Computed values

[PET-MAD-S 1.6 (machine-learned potential)] In₃AsSeS (C2, monoclinic): volume = 23.5 Å³ per atom
[GGA-PBEsol] ilmenite-type calcium stannate, biaxial ε∥ = -1%, (0001) plane: volume = 13.2 Å³ per atom [measured: unstrained CaSnO3 (R-3): volume 13.29 Å³/atom (diffraction)]